Calculated properties

compound	symmetry	functional	result	measured
La3CuGeSe7	P63	r2SCAN+rVV10	cell volume per atom 26 Å³ per atom	volume 25.46 Å³/atom (diffraction)
AgInW2O8	P2/c	r2SCAN	D_calc 7.89 g/cm^3; ΔE vs. competing phases -23 meV atom⁻¹; E_coh per atom 5.64 eV atom⁻¹	-
rhombohedral CuLaO3	R-3c, No. 167	r2SCAN+U	D_calc 7.21 g/cm^3; ΔE vs. competing phases 14 meV atom⁻¹	-
Mg8Sc15SbO32	R-3m	r2SCAN0	cell volume per atom 12 Å³ per atom	-
tetragonal CrMo8	I4/mmm, No. 139	r2SCAN	cell volume per atom 15 Å³ per atom	-
monoclinic P3Sr	C2/m, No. 12	HSE06	E_form -0.7 eV atom⁻¹	-
tetragonal Fe8MnO16Zn3	P-4m2, No. 115	r2SCAN+U	largest atom-resolved magnetic moment 4.01 μB; magnetic polarization J 0.00 T; FM stabilisation energy against the most favourable competing order -64 meV per magnetic atom	-
tetragonal ordered CuIn0.5Al0.5Te2	I-4, No. 82	r2SCAN+rVV10	D_calc 5.70 g/cm^3; ΔE vs. competing phases 2 meV atom⁻¹; E_coh per atom 3.45 eV atom⁻¹	-